Simulation summary

Compound	Space group	System	Method	Remark	Atomic volume [Å³/atom]	experiment
trigonal Ga3Al3N3As2P	P31m	-1.2% (0001) biaxial strain	r²SCAN	-	16	-
tetragonal ordered YSc2.5Ga0.5N4	P4/mmm	-2% (001) biaxial strain	GGA-PBEsol	-	12	-
TaNb4N5	Cm	-	GGA-PBEsol	-	11	-
trigonal InGa3Al2N6	P3m1	-1% (11-20) biaxial strain	PET-MAD-S 1.6 (machine-learned potential)	-	12	-
orthorhombic ordered Ba0.5Sr0.5Hf0.5Ti0.5O3	Pmmm	+2% (100) biaxial strain	r²SCAN	-	14	-
tetragonal ordered In0.2Ga0.8	P4/nbm	-	MACE-MPA-0 (machine-learned potential)	doubtful: it relaxed to a cell whose proportions differ from the given one's by over 8%	22	-
Zr4CN3	Pm-3m	-	GGA-PBE	-	12	-
tetragonal YMnC	P4/nmm	-	GGA-PBEsol	-	14	-
rock salt potassium hydride	-	-	GGA-PBEsol	-	22	volume 23.15 Å³/atom (diffraction)
Li2SrTaNbO7	Cmmm	-	GGA-PBE	-	12	-
orthorhombic CaCdZn	Ima2	+1.5% (001) biaxial strain	GGA-PBE	-	25	-
Ca2SbI	P3m1	-	SCAN	-	39	-
Ge7Sn	P3m1	-	GGA-PBEsol	-	24	-
monoclinic TaNb2P3	C2/m	-	r²SCAN	-	16	-
orthorhombic ordered TiSi0.75Ge0.25	Fmmm	-	r²SCAN	-	15	-
rock salt lead monoselenide	Fm-3m	+1.6% (001) biaxial strain	r²SCAN	-	30	unstrained PbSe (Fm-3m): volume 28.67 Å³/atom (298 K, diffraction)
rhombohedral BaPbF4	R-3m	-	r²SCAN	-	18	-
rhombohedral Mn2Co4GaSi	R-3m	-	MACE-MPA-0 (machine-learned potential)	-	11	-
Se	R-3	-	DFT-LDA	-	25	volume 27.51 Å³/atom (diffraction)
cristobalite-type boron orthophosphate	-	-	PBEsol+D3(BJ)	-	10	volume 10.38 Å³/atom (diffraction)
hexagonal caesium magnesium bromide	P6_3/mmc	-	GGA-PBE	-	35	-
cubic strontium titanium oxide	-	-	RPBE	-	13	volume 11.85 Å³/atom (diffraction)
rhombohedral ordered Sn0.1Ge0.1Si0.8	R3m	-	SevenNet-0 (machine-learned potential)	-	22	-
GaAlO3	R-3	-	r²SCAN	-	9	-